{"compound": "triclinic LiNaS₄Y₂", "space_group": "P1, triclinic", "system": "chemically ordered, P1", "method": "GGA-PBEsol", "remark": "doubtful: it relaxed to a cell whose proportions differ from the given one's by over 8%", "average electron effective mass [m0]": 0.45}
{"compound": "rhombohedral Al₈Ni₃O₁₇Rb", "space_group": "R3m, rhombohedral", "method": "PBE+U", "formation energy [eV per atom]": -2.7}
{"compound": "rhombohedral C₅Ta₄Zr", "space_group": "R3̄m, rhombohedral", "system": "under 15 GPa pressure", "method": "GGA-PBE", "calculated energy gap [eV]": 0.0}
{"compound": "BaMn2SnO6", "space_group": "P4/mmm", "method": "PET-OMat-S (machine-learned potential)", "mean atomic volume [Å3/atom]": 12}
{"compound": "Ge3Bi2Te6", "space_group": "R3m", "system": "+1% biaxial strain in the (0001) plane", "method": "MS2", "electronic density of states near the Fermi level (within about 0.4 eV) [states/eV per atom]": 0.223}
{"compound": "monoclinic Hf₃S₇SeZr", "space_group": "Cm, monoclinic", "system": "uniaxial strain ε = +1.2% along [010]", "method": "PBE+D3(BJ)", "a [Å]": 23.96, "lattice constant b [Å]": 3.665, "cell parameter along the c axis [Å]": 6.254, "crystal density [g/cc]": 5.821, "mean NN distance [Å]": 2.546, "minimum first-shell coordination distance d_min of Zr [Å]": 2.543}
{"compound": "hexagonal NbSe₄W", "space_group": "P6̄m2, hexagonal", "system": "under biaxial strain of -2.4% in the (0001) plane", "method": "GFN1-xTB (tight binding)", "electronic density of states near the Fermi level (within about 0.2 eV) [states/eV per atom]": 0.796, "elastic strain energy [meV per atom]": 9.928, "⟨σ_∥⟩ (tension positive) [GPa]": -3.720}
{"compound": "monoclinic NbO₈TaY₂", "space_group": "C2, monoclinic", "method": "SevenNet-l3i5 (machine-learned potential)", "remark": "without LO-TO splitting", "top zone-centre optical mode [cm^-1]": 786}
{"compound": "tetragonal CaO₉Pb₂Zr₃", "space_group": "P4mm, tetragonal", "system": "under biaxial strain of -0.5% in the (001) plane", "method": "GGA-PBEsol", "calculated energy gap [eV]": 2.5}
{"compound": "tetragonal NbO₆Pb₂Ta", "space_group": "P4/mmm, tetragonal", "method": "GGA-PBEsol", "crystal density [g/cc]": 9.873, "mean NN distance [Å]": 2.173, "a [Å]": 4.039, "cell parameter along the c axis [Å]": 8.086, "⟨d_NN⟩ (Nb site, 6-fold coordination) [Å]": 2.027}
{"compound": "MgSnN2", "space_group": "R3m", "method": "GGA-PBE", "mean atomic volume [Å3/atom]": 14}
{"compound": "orthorhombic SSe₂Zn₃", "space_group": "Imm2, orthorhombic", "method": "LDA", "direction-averaged hole mass m_h (harmonic mean) [m0]": 0.247}
{"compound": "monoclinic GaIn₃O₆", "space_group": "Pm, monoclinic", "system": "uniaxial strain ε = +2% along [100]", "method": "GGA-PBEsol", "calculated energy gap [eV]": 0.8}
{"compound": "Ta2NbTiSi4", "space_group": "Pmm2", "method": "PET-OMAD-S (machine-learned potential)", "mean atomic volume [Å3/atom]": 15}
{"compound": "paraelectric hexagonal YMnO3", "space_group": "P63/mmc", "experiment": "YMnO3 (hexagonal, P63cm): ordered moment 2.9 μB (for Mn, 30 K, neutron powder diffraction)", "method": "PW91", "largest local magnetic moment (spin contribution) [μB]": 3.616}
{"compound": "Nb₂Se₃Te", "system": "two-dimensional crystal", "method": "GGA-PBE", "remark": "doubtful", "work function φ [eV]": 5.4}
{"compound": "tetragonal Cl₆K₂Sn", "experiment": "Cl6K2Sn (cubic, Fm-3m): formation enthalpy -1482 kJ/mol", "method": "GGA-PBE", "formation energy [eV per atom]": -1.5}
{"compound": "hexagonal Ag₂Ba₂CS", "space_group": "P6̄m2, hexagonal", "method": "revPBE+D3(BJ)", "remark": "doubtful", "electronic density of states near the Fermi level (within about 0.2 eV) [states/eV per atom]": 0.116}
{"compound": "CsCl-type MgPd", "space_group": "Pm3̄m, cubic", "system": "uniaxial strain ε = +1% along [001]", "method": "AM05", "remark": "without LO-TO splitting", "top zone-centre optical mode [cm^-1]": 254}
{"compound": "tetragonal CoFe₈O₁₆Zn₃", "space_group": "P4̄m2, tetragonal", "method": "PBE+U", "largest local magnetic moment (spin contribution) [μB]": 4.310}
{"compound": "orthorhombic S₂Si", "space_group": "Ibam, orthorhombic", "method": "HSE", "calculated minimum direct band gap [eV]": 4.168}
{"compound": "rhombohedral Ge₂Si₃", "space_group": "R3̄m, rhombohedral", "system": "+4.5% biaxial strain parallel to (112̄0), zero out-of-plane strain", "method": "GFN1-xTB (tight binding)", "elastic strain energy [meV per atom]": 44.95, "⟨σ_∥⟩ (tension positive) [GPa]": 6.042}
{"compound": "NiCu2Zn", "space_group": "P4/mmm", "system": "-1% biaxial strain in the (001) plane", "method": "GGA-PBEsol", "calculated energy gap [eV]": 0.0}
{"compound": "trigonal Bi₂CaMg₂", "space_group": "P3̄m1, trigonal", "system": "uniaxial strain ε = +3% along [0001]", "experiment": "unstrained Bi2CaMg2 (P-3m1): hole mass 0.46 m_e (single crystal, density-of-states mass from room-temperature Seebeck and Hall data)", "method": "r²SCAN+D3(BJ)", "direction-averaged hole mass m_h (harmonic mean) [m0]": 0.157, "elastic strain energy [meV per atom]": 4.769, "uniaxial normal stress (compression negative) [GPa]": 1.822}
{"compound": "trigonal C₂SiSn", "space_group": "P3m1, trigonal", "system": "uniaxial strain ε = -3% along [11̄00]", "method": "PET-MAD-S 1.6 (machine-learned potential)", "elastic strain energy [meV per atom]": 11.55, "uniaxial normal stress (compression negative) [GPa]": -9.368}
{"compound": "NiO", "space_group": "P4/nmm", "system": "on the lattice of SnO", "experiment": "unstrained NiO (Fm-3m): ordered moment 1.77 μB (for Ni)", "method": "LDA+U", "electronic density of states near the Fermi level (within about 0.4 eV) [states/eV per atom]": 0.484, "spin polarisation in the vicinity of the Fermi level [%]": -47.56, "largest local magnetic moment (spin contribution) [μB]": 1.192}
{"compound": "monoclinic Al₂I₂P₂Zn", "space_group": "C2, monoclinic", "method": "MACE-MPA-0 (machine-learned potential)", "B_0 [GPa]": 20}
{"compound": "trigonal GaIn₂PSb₂", "space_group": "P3m1, trigonal", "method": "GGA-PBE", "formation energy [eV per atom]": -0.1}
{"compound": "hexagonal Mo₃Se₈W", "space_group": "P6̄m2, hexagonal", "method": "rev-vdW-DF2", "a [Å]": 3.303, "cell parameter along the c axis [Å]": 26.08, "crystal density [g/cc]": 7.439, "mean NN distance [Å]": 2.541, "minimum first-shell coordination distance d_min of Mo [Å]": 2.539, "longest Mo bond length in the first coordination shell [Å]": 2.540}
{"compound": "hexagonal Co₆MoW", "space_group": "P6̄m2, hexagonal", "system": "uniaxial strain ε = -1.5% along [112̄0]", "method": "GGA-PBE", "a [Å]": 5.102, "cell parameter along the c axis [Å]": 4.100, "crystal density [g/cc]": 11.50, "mean NN distance [Å]": 2.472, "minimum first-shell coordination distance d_min of Co [Å]": 2.441, "longest Co bond length in the first coordination shell [Å]": 2.632}
{"compound": "tetragonal O₆PbSrTi₂", "space_group": "P4/mmm, tetragonal", "system": "+3% [110]/[001] shear strain", "method": "GGA-PBE", "mean NN distance [Å]": 2.117, "minimum first-shell coordination distance d_min of Pb [Å]": 2.785, "longest Pb bond length in the first coordination shell [Å]": 2.870}
{"compound": "cubic PdSe₂", "space_group": "Pa3̄, cubic", "system": "under biaxial strain of +3% in the (001) plane", "experiment": "unstrained PdSe2 (distorted pyrite-type orthorhombic, Pbca): density 6.77 g/cm³", "method": "rVV10", "crystal density [g/cc]": 6.741, "mean NN distance [Å]": 2.503, "minimum first-shell coordination distance d_min of Se [Å]": 2.460, "longest Se bond length in the first coordination shell [Å]": 2.733, "lattice strain perpendicular to the (001) planes [%]": -3.447}